First-principles data

[HISS] Cs4SSe (space group R-3m): calculated widest gap in the density of states around EF = 3.049 eV, calculated E_LUMO − E_HOMO = 3.049 eV
[PBEsol] TiGeO4 (space group I41md), neutral missing Ge atom, 48-atom supercell (remark: doubtful: the moment doesn't fit the electron count, so bands are partly filled on this k-mesh): calculated widest gap in the density of states around EF = 1.521 eV, calculated E_LUMO − E_HOMO = 0.000 eV
[r2SCAN] tantalum tin platinum sulfide TaSnPtS6 (space group P1), Nb substituting for Ta, substituted fraction x = 1/4 (remark: doubtful: it includes the strain energy of another functional's geometry): substitutional energy = -0.50 eV
[PET-OMat-S+D3(BJ) (machine-learned potential)] Cs2LiPO4 (space group Cmc21), Mg substituting for Li, substituted fraction x = 1/4: substitutional energy = 0.53 eV
[LDA] ZnV2O4 (space group I41/amd): electronic DOS in a window of about ±0.4 eV centered on the Fermi energy = 0.645 states/eV per atom, max. atomic spin moment ms = 1.474 μ_B; vs measured: ordered moment 0.65 μB (for V, 1.8 K, neutron powder diffraction)
[LDA] rubidium sodium magnesium oxide RbNaMgO2, thin (001)-oriented layer, thickness t ≈ 9 Å (ordered-cell indices), Cs substitution at the outermost Rb sites: ionization potential (IP) = 3.22 eV
[r2SCAN] titanium niobium aluminum carbide Ti5NbAl2C4 (space group P3m1), neutral Al antisite on the Ti site (site 3 of 5), 48-atom supercell: mean outward displacement of first-shell atoms from the defect site = 0.019 Å, maximum host-atom displacement Δr_max = 0.019 Å
[HSE06] Sr6Pt2Au intermetallic (space group P-31m), (10-10) surface, 12.9-Å-thick slab: calculated band gap = 0.00 eV
[PBE0] Ag4TaVP2O12 (space group Cm): calculated band gap = 3.48 eV
[r2SCAN] Hg2MgBe2Se3Te2 (space group Cm): formation energy = -0.55 eV atom⁻¹
[PBEsol] Pb7Se4Te3 (space group Immm), neutral Pb antisite on the Se site (site 2 of 2), 28-atom supercell: calculated E_LUMO − E_HOMO = 0.000 eV
[r2SCAN] CsCl-type CaHg, Ag substituting for Hg, substituted fraction x = 1/16: a = 3.755 Å, doped-site bond distance d_avg, averaged over the 8 nearest neighbours = 3.247 Å, per-atom volume change ΔV/V0 = -0.373 %